HSE06@PBE run on PbSn3O4, sheet, +2.4% uniaxial strain along a shortest lattice vector, other dimensions held (remark: doubtful) finished: ionization potential = 5.27 eV
PET-MAD-S 1.6 (machine-learned potential) run on tetragonal perovskite CsAgF₃, +2.25% uniaxial strain parallel to [110] finished: volume = 17.5 Å^3/atom [experiment: unstrained CsAgF3 (I4/mcm): volume 17.94 Å³/atom (diffraction)]
PET-OMAD-S (machine-learned potential) run on niobium monoarsenide (I4₁md), under biaxial strain of +1% in the (001) plane finished: elastic strain energy = 2.933 meV atom⁻¹, ⟨σ_∥⟩ (tension positive) = 2.703 GPa
DFT-PBE run on rutile (titanium(IV) oxide) (remark: without LO-TO splitting) finished: ω_max(Γ) = 777 cm^-1 [experiment: highest zone-centre phonon 826 cm⁻¹ (rutile, B2g, highest Raman-active mode)]
TPSS run on Ba2TiSnO6 (P4/mmm) finished: computed energy gap = 1.95 eV
PW91 run on chromic iodide, ultrathin sheet finished: largest local magnetic moment (spin contribution) = 2.837 μB
DFT-PBE run on La-Pt compound LaPt₅ (P6/mmm) finished: ΔE_f = -0.72 eV per atom
r²SCAN+D3(BJ) run on GeSi₂N₄ (Pm), -3% uniaxial strain parallel to [001] finished: computed minimum direct band gap = 4.064 eV
DFT-r2SCAN run on CaAl2Si2-type BaCd2As2 (P-3m1) finished: shear modulus (VRH average) = 29.78 GPa, E_VRH = 74.73 GPa, stiffness matrix element C11 = 97.65 GPa, stiffness matrix element C12 = 29.10 GPa, stiffness matrix element C13 = 28.99 GPa
DFT-r2SCAN run on hafnium zirconium titanium oxide Hf₂ZrTiO₈ (C222), under biaxial strain of +1% in the (001) plane finished: computed energy gap = 3.45 eV
SevenNet-l3i5 (machine-learned potential) run on M'-type gadolinium orthotantalate finished: volume = 13.0 Å^3/atom [experiment: volume 12.61 Å³/atom (diffraction)]
PET-OMat-S (machine-learned potential) run on Ni-In-Sn compound Ni₅In₄Sn (Cm) finished: bulk modulus B = 86 GPa